According to HSE06, orthorhombic silicon disulfide (-2.25% uniaxial strain along [010], other dimensions held) has a calculated minimum direct band gap of 4.113 eV.
According to PBE, Ga₂AlScN₄ (R3m) (+1.6% biaxial strain in the (0001) plane, other dimensions held) has a calculated minimum direct band gap of 2.002 eV.
At the PBE level, AgLiP₂S₆ (C2) (-1% biaxial strain in the (010) plane) shows a calculated minimum direct band gap of 1.493 eV.
According to GW (G₀W₀@PBE), sodium niobium oxide (NaNbO₃) (R3m) (+6.75% shear strain between [1-100] and [11-20]) (remark: doubtful: the cells may differ in a second way, such as a distortion that only some of them made, so their differences needn't come from the stated change) has a calculated minimum direct band gap of 4.397 eV. Experimentally, unstrained NaNbO3 (Pbcm) has a smallest direct gap of 4.45 eV (295 K, spectroscopic ellipsometry).
At the HSE06 level, Ba2YGaS5 (Cmc21) (-1.5% biaxial strain in the (010) plane) shows a calculated minimum direct band gap of 2.828 eV.
At the r2SCAN level, SnSiO₄ (Cmmm) shows a calculated minimum direct band gap of 2.986 eV.
At the HSE06@PBE level, cubic BZO (started as R3m) shows a calculated minimum direct band gap of 5.295 eV. Measurements on it find a smallest direct gap of 5.3 eV (cubic perovskite, Gamma-Gamma).
According to GW (G₀W₀@PBE), AlInO₃ (R32) has a calculated minimum direct band gap of 4.261 eV.
At the HSE06@PBE level, matlockite (PbFCl) (-1.5% biaxial strain in the (001) plane) shows a calculated minimum direct band gap of 4.516 eV. In experiments on unstrained PbFCl (P4/nmm), the band gap is 5.2 eV (single crystal, reflection spectroscopy).
At the HSE06@PBE level, CDA (CsH₂AsO₄) (P2₁/m) (+0.5% uniaxial strain along [100]) shows a calculated minimum direct band gap of 5.785 eV.
According to PW91, LaYO3 (P3m1) (at 10 GPa) has a calculated minimum direct band gap of 4.427 eV.
At the PBEsol level, NaK₄Cl₅ (R3̄m) (+1.2% biaxial strain in the (0001) plane) shows a calculated minimum direct band gap of 4.730 eV.